Crystal & Space group & System & Method & Remark & Result & experimental value \\
\hline
ZnS & P4$_2$/mnm & - & r²SCAN+D3(BJ) & doubtful: it includes the strain energy of another functional's geometry & formation energy -0.98 eV per atom & ZnS (F-43m): formation enthalpy = -206 kJ/mol (298 K, thermochemical tables) \\
Pd$_2$As & Cmc2$_1$ & (001) biaxial strain, ε = -3.6% & PET-MAD-S 1.6 (machine-learned potential) & - & volume 15.2 Å³ per atom & unstrained Pd2As (Cmc21): volume = 14.98 Å³/atom (diffraction) \\
C4HN5 & P21/c & +1.6% biaxial strain in the (010) plane & PET-MAD-S 1.6+D3(BJ) (machine-learned potential) & - & volume 12.8 Å³ per atom & unstrained C4HN5 (P21/c): volume = 12.52 Å³/atom (110 K, diffraction) \\
LaVO$_3$ & Imma & - & PBEsol+DMFT & - & theoretical band gap 0.43 eV & LaVO3 (Pnma): band gap = 1.1 eV (optical spectroscopy) \\
Zr2Pt2GaAl & P-6m2 & +6.75% shear strain between [1-100] and [0001] & LDA & - & theoretical band gap 0.00 eV & - \\
GaIn$_2$AlN$_4$ & I4/mmm & - & r2SCAN & - & density 7.219 g/cm³; mean distance to the nearest neighbour 2.178 Å; lattice constant a 4.436 Å; lattice constant c 8.938 Å; mean distance from the Ga site to its 6 nearest neighbours 2.266 Å & - \\
CaMgGe & P-62m & - & HSE06 & - & onset of strong absorption (10 per μm) 1.789 eV; reflectance at 589 nm 58.60 %; refractive index at 589 nm 6.088; extinction coefficient at 589 nm 2.929; refractive index at 193 nm 1.010; extinction coefficient at 193 nm 1.958 & - \\
Pb$_4$S$_2$SeTe & R3m & - & r2SCAN & - & formation energy -0.62 eV per atom & - \\
CaAuCdGe$_2$ & I-4m2 & - & MACE-MPA-0 (machine-learned potential) & - & shear modulus (Hill average) 15.32 GPa; Young's modulus (Hill average) 42.53 GPa; elastic constant C11 90.92 GPa; elastic constant C12 41.18 GPa; elastic constant C13 51.94 GPa; elastic constant C33 99.42 GPa & - \\
Cs$_3$AlF$_6$ & I4/mmm & - & vdW-DF-cx & - & theoretical smallest direct gap 5.928 eV & - \\
AlGa$_2$N$_3$ & Cmc2$_1$ & under uniaxial strain of -1.5% in the [001] direction & HSE06@PBE & - & theoretical band gap 4.03 eV & AlGa2N3 (alloy, P63mc): band gap = 4.09 eV (film, photoluminescence peak) \\
Cs2KRbTe6 & Cm & - & PBEsol & - & shear modulus (Hill average) 9.15 GPa; Young's modulus (Hill average) 23.07 GPa; Poisson's ratio (Hill average) 0.261; longitudinal speed of sound in a polycrystal 2.436 km/s; transverse speed of sound in a polycrystal 1.386 km/s & - \\